GGA-PBEsol predicts that InAlO2 in Pna21 has an average volume per atom of 16 Å³/atom.
GAM gives Pd5AgS in P4/mmm an average volume per atom of 17 Å³/atom.
PET-MAD-S 1.6 (machine-learned potential) gives InGa2AlSb4 in I-4, #82 (uniaxial strain ∥ [110]: +3%) an average volume per atom of 31 Å³/atom.
LDA gives Ca2Rh in I4/mcm an average volume per atom of 24 Å³/atom.
GGA-PBEsol predicts that BaGa3In in Fmm2, #42 has an average volume per atom of 24 Å³/atom.
MACE-MPA-0 (machine-learned potential) predicts that Ir3Cu in R-3m, #166 has an average volume per atom of 14 Å³/atom.
GGA-PBEsol predicts that Al2HF5 in C2, #5 has an average volume per atom of 11 Å³/atom.
r²SCAN gives LiTiPdGa in F-43m an average volume per atom of 14 Å³/atom.
GGA-PBEsol predicts that In2Ga2Al3As7 in R3m has an average volume per atom of 24 Å³/atom.
PET-MAD-S 1.6 (machine-learned potential) predicts that hafnium oxide in Pca2_1, #29 has an average volume per atom of 11 Å³/atom. When HfO2 (P21/c) is measured, the volume is 11.53 Å³/atom (diffraction).
PET-OMat-S (machine-learned potential) predicts that Pb5SSe2Te2 in R3m, #160 has an average volume per atom of 31 Å³/atom.
GGA-PBEsol gives MoW3N4 in Amm2 an average volume per atom of 10 Å³/atom.
r²SCAN gives Zr4Fe2Pt2Bi3Sb in C2, #5 an average volume per atom of 21 Å³/atom.
vdW-DF-cx gives TaPtSe3Te in Cm an average volume per atom of 23 Å³/atom.
MACE-MPA-0 (machine-learned potential) gives W2VC2Si in Amm2 an average volume per atom of 12 Å³/atom.
r2SCAN+D3(BJ)-ATM gives Cd4SeS2Te in Cm, #8 an average volume per atom of 28 Å³/atom.